Al2Se3 (Imm2) was studied in HSE06, where its a equals 3.846 angstrom, its b equals 11.66 angstrom, its unit-cell edge length c equals 5.664 angstrom, its crystal density equals 3.803 g/cm³, its mean NN distance equals 2.361 angstrom and its minimum distance between any two atoms equals 2.313 angstrom. Experiment gives Al2Se3 (α) a density of 3.9 g/cm³ (300 K).
The (100) surface of vanadium boride V$_{3}$B$_{2}$ (P4/mbm) (8.5 Å thick film) was studied in PBEsol, where its surface energy per unit area equals 4.31 J/m2.
Within PBEsol, the Au$_{Si}$ defect in iridium silicide Ir$_{2}$Si (Pnma) (on 1 of 8 sublattice sites) is found to have a substitutional energy of 3.80 eV.
Ni$_{5}$Sn intermetallic (Cmmm) was studied in PBEsol+SOC (remark: doubtful), where its magnetic moment equals 0.00 μB/atom.
Within LDA, strontium metavanadate(110) surface (C2/m) (6.7 Å thick film) is found to have a theoretical E$_{g}$ (direct) of 2.670 eV.
Within PBEsol, the yttrium zinc rhodium germanide YZnRhGe$_{2}$ (I$\bar{4}$m2) is found to have a density of states within about 0.4 eV of the Fermi energy of 0.425 states/eV per atom.
The P$_{Si}$ defect in a sheet of silicon carbide (6.25% P doping) was studied in SCAN, where its total magnetization of the cell equals 1 Bohr magnetons and its largest on-site spin moment equals 0.252 Bohr magnetons.
In substituting for Zn (site 1 of 2) in Zn3V2O8 (Cmce) (1 in 6) was studied in r2SCAN, where its a equals 6.093 angstrom, its b equals 11.57 angstrom, its unit-cell edge length c equals 8.383 angstrom, its ⟨d⟩ from the doped site to its 6 NNs equals 2.155 angstrom and its lattice volume change on a per-atom basis equals 2.612 %.
Within r2SCAN, γ-nickel is found to have a density of states within about 0.4 eV of the Fermi energy of 1.214 states/eV per atom, an electron spin polarization in an energy window around E$_{F}$ of -76.41 % and a largest on-site spin moment of 0.752 Bohr magnetons. Experimentally, Ni (Fm-3m) has an ordered moment of 0.62 μB (for Ni, neutron scattering).
Within LDA, a 2D form of cobalt platinum selenide CoPtSe$_{4}$ (P2/m) (3-layer slab) is found to have a density of states within about 0.2 eV of the Fermi energy of 0.584 states/eV per atom.
The Fe$_{Au}$ defect in bcc gold (on 1 of 32 sublattice sites) was studied in PBEsol, where its density of states within about 0.4 eV of the Fermi energy equals 0.347 states/eV per atom, its electron spin polarization in an energy window around E$_{F}$ equals -19.60 % and its largest on-site spin moment equals 3.147 Bohr magnetons.
Within PBEsol+D3(BJ), the (010) surface of rubidium thallium cadmium selenide RbTlCdSe$_{2}$ (C2/m) (4.4 Å thick film) (remark: doubtful: it includes the strain energy of another functional's geometry) is found to have a surface energy per unit area of 0.47 J/m2.
The Se$_{As}$ defect (site 3 of 5) in As$_{5}$Ga$_{7}$P$_{2}$ (Cm) (on 1 of 10 sublattice sites) was studied in PBEsol, where its theoretical largest gap near E$_{F}$ equals 0.617 eV and its theoretical energy gap between occupied and unoccupied states equals 0.000 eV.
Within r2SCAN, the (010) surface of Y$_{2}$Au intermetallic (Pnma) (14.7 Å thick film) is found to have a theoretical band gap of 0.00 eV.
Within r2SCAN, the V$_{Ni}$[0] defect (site 2 of 3) in SrLa$_{2}$Ni$_{9}$ intermetallic (R$\bar{3}$m) (periodic cell with 36 atoms) (remark: doubtful: the average over energy may be far from the value at the Fermi level itself, and can even change the other way) is found to have a density of states within about 0.4 eV of the Fermi energy of 0.788 states/eV per atom.
Within PBEsol, the magnesium bismuth nitride Mg$_{4}$Bi$_{2}$N (I4/mmm) is found to have a softest optical mode frequency at q = 0 (negative if unstable) of 54.42 cm⁻¹.